First-principles data

Formula & Symmetry & experimental value & Functional & Result \\
\hline
alpha-PbO & - & smallest direct gap = 2.84 eV (300 K, optical absorption), band gap = 1.92 eV (α-PbO litharge, tetragonal) & HSE06 & theoretical smallest direct gap 3.24 eV; theoretical electronic band gap E$_{g}$ with SOC included 1.81 eV \\
Pt$_{8}$BeSr$_{7}$F$_{48}$ & R$\bar{3}$, No. 148 & - & r2SCAN0 & theoretical smallest direct gap 5.80 eV; ρ$_{calc}$ 5.34 g/cm³; E$_{hull}$ (compound itself excluded from the hull) 50 meV per atom \\